First-principles data

H (I4/mmm), 3 GPa | HISS | theoretical minimum direct energy gap 11.12 eV; vs observed: H2 (solid, P63/mmc) at ambient pressure: band gap 15.0 eV (solid molecular hydrogen)
HfHgS2 (R-3m) | optB88-vdW (remark: doubtful: the gap is so narrow that the bands may be crossed or inverted) | theoretical minimum direct energy gap 0.373 eV
O4SrY2 (Fd-3m) | HSE06 | theoretical minimum direct energy gap 5.542 eV | hole conductivity effective mass (directional harmonic mean) 1.463 m₀; vs observed: O4SrY2 (Pnma): band gap 6.1 eV (vacuum-ultraviolet reflectance)
ordered Sc0.25In0.5Al0.25N (R3m), biaxial ε∥ = +2%, (0001) plane | HSE06 | theoretical minimum direct energy gap 2.731 eV
gamma-CsI3Pb | r2SCAN0 | theoretical minimum direct energy gap 4.172 eV
MgAgAlTe3 (Cm) | vdW-DF | theoretical minimum direct energy gap 0.728 eV
CdPb2SeTe2 (I-4m2) | PBEsol | theoretical minimum direct energy gap 0.892 eV
ordered Hg0.2Zn0.8Te (I-4m2), 6 GPa | HSE06 | theoretical minimum direct energy gap 1.991 eV
1T-HfSe2 (P-3m1), +1.5% biaxial strain in the (0001) plane, other dimensions held | M08-SO | theoretical minimum direct energy gap 4.475 eV; vs observed: unstrained HfSe2 (1T, P-3m1): smallest direct gap 2.02 eV (reflectivity)
ordered PbSe0.8Te0.2 (R-3m) | HISS | theoretical minimum direct energy gap 0.948 eV
C6Si5Sn (P3m1) | r2SCAN | theoretical minimum direct energy gap 2.827 eV
GaO4V (C2/m) | evGW0@r2SCAN | theoretical minimum direct energy gap 4.637 eV